Computed values

Compound & Symmetry & Case & Functional & Result & observed \\
\hline
BeZnTe2 & I-42d, #122 & - & G0W0 with spin-orbit coupling & calculated band gap 2.9 eV & - \\
Cu4MoO5 & I-4 & - & a fit to the RPA's screening (on r²SCAN's bands) & inverse screening length 1.32 Å⁻¹ & - \\
AlMo2Si3 & P3112, #151 & spin-orbit: if heavy & r²SCAN with the coupling to phonons & γ (r2SCAN, with SOC correction if any) 4.84 mJ/(mol K²) & - \\
Al4RuMo2B2 & Pmmm, #47 & - & r2SCAN meta-GGA & bulk modulus B0 201 GPa & - \\
alpha-GeSe & Pnma, #62 & - & HSE06+D3 & highest Γ-point phonon frequency without LO–TO splitting (HSE06) 239 1/cm; relative contribution of the most intense peak to the total infrared intensity at the HSE06 level 40 %; HSE06 integrated intensity of the strongest infrared band 250 km/mol per formula unit; summed intensity of all IR-active modes per unit volume with the HSE06 hybrid functional 13.61 km/mol per Å³; HSE06 frequency of the most intense IR mode 165 1/cm & GeSe (gamma, hexagonal layered, P63mc): highest zone-centre phonon = 269 cm⁻¹ (Raman spectroscopy) \\
Ti2InB2 & P-6m2 & - & r2SCAN meta-GGA & phonon-limited electrical resistivity at 300 K in the lowest-resistivity direction 11.05 μΩ-cm; ratio of the largest to the smallest principal resistivity 2.88; electrical resistivity due to phonon scattering at 77 K, calculated with Ziman's formula and the r2SCAN functional 1.29 μΩ-cm; temperature coefficient of the phonon-limited resistivity at 300 K in r2SCAN 0.417 % per K; r2SCAN Drude scattering time τ at 300 K 25.3 fs; plasma energy ħω_p (r2SCAN) 3.70 eV & - \\
NbTaBaO6 & R3, #146 & - & r²SCANh & calculated band gap 5.5 eV & - \\
In5ZnO8 (211) & F-43m, #216 & - & r²SCAN+rVV10 & E_surf 1.1 J/m2 & - \\
Zr2BN & Cmcm, #63 & spin-orbit: if heavy & phonons alone in r²SCAN, at 300 K & phonon contribution to the electrical resistivity at 300 K at the r2SCAN level, with any spin-orbit coupling (SOC) correction included 31.73 μΩ-cm; conduction-electron mean free path at 300 K calculated with r2SCAN plus any correction for spin-orbit interaction 7.0 nm & - \\
In3O4 & Fd-3m & (111) surface & r²SCAN+rVV10 & E_surf 0.6 J/m2 & - \\
LaSr2Ge3O9 & P-3m1, #164 & - & r²SCAN+rVV10 & transparency bandwidth above the lowest plasmon energy 3.15 eV; bandwidth of hyperbolic dispersion 0.00 eV; CIELAB chroma C*ab 31; lightness L* 14; colour coordinate a* 23; CIE b* -21 & - \\
V2Ni2MgO8 & Cmce, #64 & - & r2SCAN meta-GGA & mass density 4.45 g/cm³; E_compound − E_competing phases -3 meV per atom; energy of cohesion 5.58 eV/atom & - \\